Computed values

With GGA-PBE, we obtain for CHfOSr (space group R3m) (-1.6% biaxial strain in the (0001) plane) a theoretical min. direct gap of 0.790 eV.

Calculations on Mg2TiSiO6 (space group R3) with GGA-PBEsol yield a reciprocal of the direction-averaged inverse hole effective mass of 1.610 m0.

With PET-OMAD-S (machine-learned potential), we obtain for As2NbTa (space group R-3m) a minimum optical phonon frequency ω_min at the Γ point (imaginary modes negative) of -156.4 cm^-1.

With GGA-PBE, we obtain for ClHSr (space group P63/mmc) a minimum optical phonon frequency ω_min at the Γ point (imaginary modes negative) of 76.54 cm^-1.

With GGA-PBE, we obtain for MoNbS8W2 (space group Imm2) (remark: doubtful: the average over energy may be far from the value at the Fermi level itself, and can even change the other way) a near-Fermi-level density of states (DOS, window half-width ≈ 0.4 eV) of 0.237 states/eV per atom.

With LDA, we obtain for CuAu-ordered AsGa2Sb (space group P-4m2) (+1.6% biaxial strain in the (110) plane, other dimensions held) (remark: without LO-TO splitting) a highest-frequency Γ mode without LO–TO splitting of 240 cm^-1.

Calculations on CaMn2O5Sr (space group Pmmm) with r²SCAN+rVV10 yield a magnetic moment of 0.77 Bohr magnetons per atom.

With GFN1-xTB (tight binding), we obtain for zinc-blende GeSi (space group F-43m) (+1.12% shear strain between [110] and [001]) an energy relative to the unstrained structure of 0.502 meV atom⁻¹ and a shear stress of 0.540 GPa.

Calculations on AlBiO6Sc2 (space group R3) with PW91 (remark: doubtful: it includes the strain energy of another functional's geometry) yield a formation enthalpy of -2.92 eV per atom.

Calculations on a two-dimensional crystal of BiSbSe2Te (+4% uniaxial strain along a shortest lattice vector, other dimensions held) with PBE+D3(BJ) yield an energy relative to the unstrained structure of 8.459 meV atom⁻¹ and a 2D uniaxial stress σ (positive in tension) of 2.309 N/m.

Calculations on Cu5Li3O4 (space group C2) with mBJ yield a CBM effective mass of 1.78 m0.

With GGA-PBE, we obtain for Al2BiLaO6 (space group R32) (remark: without LO-TO splitting) a highest-frequency Γ mode without LO–TO splitting of 710 cm^-1.

Calculations on H3AlO3 (space group P212121) (+1% biaxial strain in the (001) plane) with GGA-PBE yield a theoretical band gap Eg of 5.59 eV.

With PET-OMat-S (machine-learned potential), we obtain for AlAs2Ga2Sb (space group P3m1) a minimum optical phonon frequency ω_min at the Γ point (imaginary modes negative) of 46.55 cm^-1.

With HSE06@PBE, we obtain for kyawthuite (BiO4Sb) (+2.4% shear strain between [010] and [001]) a theoretical band gap Eg of 4.15 eV.

Calculations on InN2Sc (space group R-3m) (-1% biaxial strain in the (0001) plane) with GGA-PBE yield a unit-cell edge length a of 3.253 Å, a lattice parameter c of 15.85 Å, a theoretical density of 6.441 g/cm³, an average nearest-neighbour interatomic distance of 2.277 Å, a minimum distance from In to its nearest neighbors of 2.337 Å and a longest In bond length in the first coordination shell of 2.337 Å.

With PBE0@PBE, we obtain for CdHgS2 (space group P3m1) (+0.75% biaxial strain in the (0001) plane) a theoretical min. direct gap of 1.854 eV.

Calculations on Sb2O3 (space group Pccn) (-0.5% biaxial strain in the (010) plane) with MACE-MPA-0 (machine-learned potential) yield a cell volume per atom of 18.7 Å³/atom. When unstrained Sb2O3 (Pccn) is measured, the volume is 16.56 Å³/atom (diffraction).

With GGA-PBE, we obtain for HfO4W (space group Pc) (-1.5% biaxial strain in the (100) plane) a longest Hf bond length in the first coordination shell of 2.581 Å and a relative change in the (100) interplanar spacing of 1.476 %.

With HSE06@PBE, we obtain for BaPbZr2O6 (space group Pmm2) (+2% biaxial strain in the (001) plane) a theoretical min. direct gap of 4.666 eV.

With GGA-PBEsol, we obtain for breithauptite (NiSb) (space group P63/mmc) a ρ0λ within the basal plane of 9.453 10⁻¹⁶ Ω m² and a ρ0 × λ (∥ c) of 10.37 10⁻¹⁶ Ω m².

With LDA, we obtain for CdSb (space group Pbca) (+1.5% biaxial strain in the (001) plane, other dimensions held) an average nearest-neighbour interatomic distance of 2.802 Å, a minimum distance from Cd to its nearest neighbors of 2.802 Å and a longest Cd bond length in the first coordination shell of 3.077 Å.

Calculations on Ni2MnIn (space group Fm-3m) (-2.4% biaxial strain in the (001) plane) with GGA-PBE yield a magnetic moment of 1.07 Bohr magnetons per atom. In experiments on unstrained Ni2MnIn (Fm-3m), the saturation moment per atom is 1.1 μB.

Calculations on Cd2SeTe (space group P3m1) (+1.6% biaxial strain in the (0001) plane) with PET-OMat-S (machine-learned potential) yield a cell volume per atom of 33.7 Å³/atom.